Calculated properties

A neutral H vacancy (site 2 of 3) in CoC6N6H8O2 in C2/m (46-atom cell) was studied in HSEsol, where its calculated E_LUMO − E_HOMO equals 2.134 eV, its net magnetic moment of the simulation cell (spin only) equals 7 μ_B and its highest spin moment of any atom equals 2.982 μ_B.
An In-on-Cd substitution in Cd1 Se2 Te2 Zn3 in No. 156 (1 in 4) was studied in GGA-PBEsol, where its calculated E_LUMO − E_HOMO equals 0.000 eV.
Within LDA, an In-on-Pb substitution (site 3 of 3) in Pb4 S1 Se3 in No. 25 (6.25% In) is found to have a calculated E_LUMO − E_HOMO of 0.000 eV.
An In-on-Hg substitution in Cu2 Ge1 Hg1 S2 Se2 in No. 42 (1 in 4) was studied in r2SCAN+rVV10, where its calculated E_LUMO − E_HOMO equals 0.000 eV.
Cu1 Ga1 Hg2 Se4 in No. 121 was studied in r²SCAN, where its calculated E_LUMO − E_HOMO equals 0.000 eV.
Within r²SCAN, the neutral Li interstitial in O4 S1 Te1 in No. 9 (24-atom cell) is found to have a calculated E_LUMO − E_HOMO of 0.851 eV.
Within SCAN, ZnSnSb2 in I-42d is found to have a calculated E_LUMO − E_HOMO of 0.024 eV.
In3 Np1 in No. 221 was studied in SOGGA11, where its calculated E_LUMO − E_HOMO equals 0.000 eV.
GaAl3P3Sb in P3m1 was studied in optB88-vdW, where its calculated E_LUMO − E_HOMO equals 0.000 eV.
Within r²SCAN, a Pb-on-Sn substitution (site 2 of 8) in C1 Si7 Sn8 in No. 8 (1 in 24) is found to have a calculated E_LUMO − E_HOMO of 0.000 eV.
Within GGA-PBEsol, a P-on-O substitution (next to 1 Te) in gamma-tellurium(IV) oxide (1 in 16) is found to have a calculated E_LUMO − E_HOMO of 0.421 eV.
Within HSE, Rb2LiTiCl6 in P-3m1 is found to have a calculated E_LUMO − E_HOMO of 2.565 eV and a highest spin moment of any atom of 0.865 μ_B.
Within GGA-PBEsol, a Ru-on-Cu substitution in delafossite copper indium oxide in No. 166 (1 in 7) is found to have a calculated E_LUMO − E_HOMO of 0.000 eV.
Within LDA, In substituting for Sn (site 1 of 2) in TiSn3S8 in C2/m (1 in 6) is found to have a calculated E_LUMO − E_HOMO of 0.000 eV.
In6N4PAs in P3m1 was studied in GGA-PBEsol, where its calculated E_LUMO − E_HOMO equals 0.000 eV.
An Ir-on-Ge substitution in hafnium germanate in No. 88 (25% Ir) was studied in r²SCAN, where its calculated E_LUMO − E_HOMO equals 0.589 eV.
B2 Ga2 In1 P5 in No. 160 was studied in GGA-PBEsol, where its calculated E_LUMO − E_HOMO equals 0.000 eV.
Within TASK, a neutral Se vacancy (site 2 of 2) in MoSeTe in P-3m1 (36-atom cell) is found to have a calculated E_LUMO − E_HOMO of 0.000 eV.
Within HSE, As1 Ga4 N3 in No. 6 is found to have a calculated E_LUMO − E_HOMO of 0.133 eV.
Within DD-r2SCANH, Co1 Ge2 O7 Sr2 in No. 113 is found to have a calculated E_LUMO − E_HOMO of 4.408 eV and a highest spin moment of any atom of 2.622 μ_B. In experiments on Co1 Ge2 O7 Sr2 (P-421m), the ordered moment is 2.81 μB (for Co, 2.5 K, neutron powder diffraction).
A W-on-Bi substitution (next to 3 S) in sulphotsumoite (Bi3Te2S) (4.17% W) was studied in rVV10 (remark: doubtful: the moment doesn't fit the electron count, so bands are partly filled on this k-mesh), where its calculated E_LUMO − E_HOMO equals 0.000 eV.
A neutral P-site vacancy (site 2 of 3) in As5 Ga8 P3 in No. 160 (48-atom cell) was studied in r²SCAN, where its calculated E_LUMO − E_HOMO equals 0.000 eV.
A neutral Se interstitial in ZrTiSi2Se2 in P4mm (48-atom cell) was studied in HSE, where its calculated E_LUMO − E_HOMO equals 0.000 eV.
Within LDA, a Zn-on-Ga substitution (3-fold site) in Ga3 Mo1 in No. 136 (1 in 24) is found to have a calculated E_LUMO − E_HOMO of 0.000 eV.
Within DD-r2SCANH, an As-on-S substitution in Cd3 Mg1 S2 Se2 in No. 42 (1 in 8) is found to have a calculated E_LUMO − E_HOMO of 1.236 eV, a net magnetic moment of the simulation cell (spin only) of 1 μ_B and a highest spin moment of any atom of 0.428 μ_B.
Within GGA-PBEsol, a Cd-on-Cu substitution in cubic cuprous nitride (1 in 24) is found to have a calculated E_LUMO − E_HOMO of 0.000 eV.
Within LDA, the neutral Te self-interstitial in Cd4 Hg1 Te6 Zn1 in No. 146 (24-atom cell) is found to have a calculated E_LUMO − E_HOMO of 0.155 eV.
A Fe-on-Al substitution in chalcopyrite copper aluminum sulfide in No. 122 (1 in 8) was studied in HSE, where its calculated E_LUMO − E_HOMO equals 1.549 eV, its net magnetic moment of the simulation cell (spin only) equals 5 μ_B and its highest spin moment of any atom equals 3.825 μ_B.
Within CAM-B3LYP, Re substituting for Li in Li2O in Fm-3m (1 in 32) is found to have a calculated E_LUMO − E_HOMO of 4.961 eV, a net magnetic moment of the simulation cell (spin only) of 4 μ_B and a highest spin moment of any atom of 1.893 μ_B.
Bi3Sb3Se2Te7 in P3m1 was studied in HSE06+D3(BJ), where its calculated E_LUMO − E_HOMO equals 0.369 eV.
V substituting for Zr in ZrSnS4 in P21 (1 in 4) was studied in WC, where its calculated E_LUMO − E_HOMO equals 0.108 eV.
Neutral Si on the Au site in Au2 Ba1 Se4 Si1 in No. 23 (32-atom cell) was studied in DSH, where its calculated E_LUMO − E_HOMO equals 1.044 eV, its net magnetic moment of the simulation cell (spin only) equals 1 μ_B and its highest spin moment of any atom equals 0.158 μ_B.